Simulation summary

When KTi4CO4 [No. 166] (spin-paired calculation) is calculated with DFT-r2SCAN, the volume is 10.8 Å³ per atom.
We ran DFT-r2SCAN on ScNi2In [Fm-3m] and found that its volume is 15.1 Å³ per atom.
When PbMgO3 [No. 148] is calculated with r2SCANh, the volume is 12.0 Å³ per atom.
When Li2Ca [I4/mmm] is calculated with DFT-r2SCAN, the volume is 28.4 Å³ per atom. In the lab, Li2Ca (Fd-3m) shows a volume of 28.94 Å³/atom (diffraction).
We ran r2SCAN+rVV10 on TlAuS3 [No. 15] and found that its volume is 24.7 Å³ per atom.
When TaTe2 [R3m] is calculated with rev-vdW-DF2, the volume is 26.8 Å³ per atom. Measurements on TaTe2 (C2/m) find a volume of 26.32 Å³/atom (diffraction).
When TlAl2AsO6 [No. 149] is calculated with DFT-r2SCAN, the volume is 13.9 Å³ per atom.
When TlCu(CO3)(OH) [P63/m] is calculated with r2SCAN+rVV10, the volume is 12.7 Å³ per atom.
We ran DFT-PBE on Cs3NaSe [No. 221] and found that its volume is 70.9 Å³ per atom.
We ran DFT-r2SCAN on NaCrF4 [P-421m] and found that its volume is 12.3 Å³ per atom. In the lab, NaCrF4 (P21/c) shows a volume of 12.66 Å³/atom (diffraction).
We ran r2SCAN+U on Rb3Co4O8 [No. 1] and found that its volume is 17.1 Å³ per atom.
We ran r2SCAN+U on Li3Cr2O5 [No. 5] and found that its volume is 8.5 Å³ per atom.
When RbNa3Pt2C4 [No. 6] is calculated with r2SCAN+rVV10, the volume is 20.1 Å³ per atom.
We ran DFT-r2SCAN on TlSbSe2 [R3m] and found that its volume is 29.2 Å³ per atom. In the lab, TlSbSe2 (Cmmm) shows a volume of 28.21 Å³/atom (diffraction).
When Ta2VC2 [R-3m] is calculated with DFT-r2SCAN, the volume is 11.9 Å³ per atom.
We ran DFT-r2SCAN on Ce3Tl [No. 221] and found that its volume is 29.5 Å³ per atom. Measurements on it find a volume of 31.46 Å³/atom (diffraction).